LiY2Ti2O5S2 (Immm): theory against experiment

Volume. Calculations give 13.96 Å³/atom with r2SCAN meta-GGA. Experiment gives 13.95 Å³/atom (diffraction).